PBE gives Cu5CoSn2 (Pmm2, orthorhombic) an a of 4.311 Å, a cell length b of 5.387 Å, a c lattice constant of 4.891 Å, a ρ_calc of 8.978 g/cm³, a mean nearest-neighbour (NN) spacing of 2.606 Å and a minimum first-shell distance around Cu of 2.573 Å.

PET-OMat-S (machine-learned potential) gives CdZnSSe (R3m, rhombohedral) (under biaxial strain of +1% in the (0001) plane) a total energy per atom referenced to zero strain of 1.485 meV atom⁻¹ and a mean in-plane stress (negative in compression) of 0.930 GPa.

r2SCAN predicts that HgTe (P3221, trigonal) (under biaxial strain of -1% in the (0001) plane) has a hole effective mass mh* harmonically averaged over directions of 0.710 m_e, a total energy per atom referenced to zero strain of 0.482 meV atom⁻¹ and a mean in-plane stress (negative in compression) of -0.248 GPa. In the lab, unstrained HgTe (F-43m) shows a hole mass of 0.5 m_e (density-of-states).

LDA gives Sn3GeTe8 (P2/m) an E_form of -0.09 eV per atom.

LDA gives ordered Ge0.5Si2.5N4 (F-43m, cubic) (remark: doubtful: it includes the strain energy of another functional's geometry) an E_form of -1.25 eV per atom.

MS2 predicts that rock-salt InN (Fm-3m) has an atomic volume of 12.5 Å^3/atom. Experimentally, InN (P63mc) has a volume of 15.39 Å³/atom (diffraction).

PBE+D3(BJ) predicts that TiVCl6 (P-31m, trigonal) (+1.6% [0001] uniaxial strain) has a magnetic moment of 0.26 μB/atom.

r2SCAN predicts that CaLa2Te4 (I-42d, tetragonal) has an atomic volume of 32.6 Å^3/atom.

PBE gives KAuS5 (Ibam, orthorhombic) (shear strain of +3.6% between the [010] and [001] directions) a calculated direct band gap of 1.812 eV.

GFN1-xTB (tight binding) gives Ge2Si (Fm-3m) an atomic volume of 19.7 Å^3/atom.

PBEsol gives alpha-Li3AlH6 (+1% [0001] uniaxial strain) a hole effective mass mh* harmonically averaged over directions of 0.963 m_e, a total energy per atom referenced to zero strain of 0.085 meV atom⁻¹ and a uniaxial normal stress (compression negative) of 0.525 GPa.

SevenNet-0 (machine-learned potential) gives In2NP (R3m, rhombohedral) an E_form of 0.11 eV per atom.

HSE06 gives MgMnS2 (P-4m2, tetragonal) a largest atomic spin magnetic moment of 4.242 μB.

PBE+D3(BJ) predicts that TaWMo2S8 (Pmm2, orthorhombic) (+3.6% uniaxial deformation along [100], cell otherwise fixed) has a mean nearest-neighbour (NN) spacing of 2.413 Å, a minimum first-shell distance around S of 2.405 Å and a longest S bond length in the first coordination shell of 2.454 Å.

EAM (force field) predicts that NiAg4 (C2/m, monoclinic) has an atomic volume of 16.1 Å^3/atom.

PBEsol predicts that Mg10GeBi (C2, monoclinic) (at 4.5 GPa) has a DOS near EF (about ±0.4 eV) of 0.413 states/eV per atom.

PET-OMAD-S (machine-learned potential) gives WTiO4 (Cmmm) (-1% uniaxial strain along [100]) a total energy per atom referenced to zero strain of 1.599 meV atom⁻¹ and a uniaxial normal stress (compression negative) of -4.751 GPa.

SevenNet-l3i5 (machine-learned potential) predicts that Cs2PdBr3Cl (Amm2, orthorhombic) has an E_form of -1.34 eV per atom.

rev-vdW-DF2 gives ScBN2 (P-6m2, hexagonal) an atomic volume of 11.0 Å^3/atom.

PBE predicts that PtPd3SiGe3 (Pm, monoclinic) (under biaxial strain of +2% in the (001) plane) has an a of 5.906 Å, a cell length b of 3.675 Å, a c lattice constant of 6.114 Å, a ρ_calc of 9.514 g/cm³, a mean nearest-neighbour (NN) spacing of 2.510 Å and a minimum first-shell distance around Ge of 2.530 Å.

PBE0@PBE predicts that LiBiO2 (P4mm) (+3% biaxial strain in the (100) plane) has a calculated energy band gap of 2.79 eV.

PBEsol gives WSiC2 (Cm, monoclinic) (under biaxial strain of -0.8% in the (001) plane) a DOS near EF (about ±0.4 eV) of 0.334 states/eV per atom, a total energy per atom referenced to zero strain of 2.629 meV atom⁻¹ and a mean in-plane stress (negative in compression) of -4.022 GPa.

PET-MAD-S 1.6 (machine-learned potential) predicts that Pd2NCl (P42, tetragonal) has an elastic stiffness coefficient c11 of 13.25 GPa, an elastic stiffness coefficient c12 of 49.50 GPa, an elastic stiffness coefficient c13 of 33.17 GPa, an elastic stiffness coefficient c33 of 48.08 GPa and an elastic stiffness coefficient c44 of 1.50 GPa.

r2SCAN gives CrWCuGa (P4mm, tetragonal) (at 12 GPa) a magnetic moment of 0.00 μB/atom.

PBE predicts that TbMn4Al8 (I4/mmm, tetragonal) has an E_form of -0.35 eV per atom.

PBE+D3(BJ) gives TiMoS4 (P2/m, monoclinic) (in the unit cell of WMoS4) a calculated energy band gap of 0.00 eV.

MACE-MPA-0 (machine-learned potential) predicts that SnZr2GeO8 (P-4m2, tetragonal) (remark: without LO-TO splitting) has a highest optical phonon frequency at Γ of 690 cm⁻¹.

PBE gives Mg2SiGeO6 (R3) a static εr of 11.7.

PBE+U predicts that Ge2N2O (Imm2, orthorhombic) has an electron band mass of 0.41 m_e.

PET-OMat-S+D3(BJ) (machine-learned potential) predicts that Ba3Ti2ZrO9 (Cmmm, orthorhombic) (under biaxial strain of -2.4% in the (001) plane) has a total energy per atom referenced to zero strain of 17.53 meV atom⁻¹ and a mean in-plane stress (negative in compression) of -9.110 GPa.

rVV10 predicts that ScGe2GaTe5 (P3m1, trigonal) (under biaxial strain of -1% in the (0001) plane) has an atomic volume of 29.3 Å^3/atom.

PBEsol gives LaYAl2O6 (Imm2, orthorhombic) an atomic volume of 10.5 Å^3/atom.